DFT results

Task: estimate the HSEsol result for the lutetium aluminum silicide Lu<sub>2</sub>AlSi<sub>2</sub> [Immm, no. 71].
Answer: V/N 19 Å3/atom
In experiments on Lu2AlSi2 (Immm), the volume is 19.07 Å³/atom (diffraction).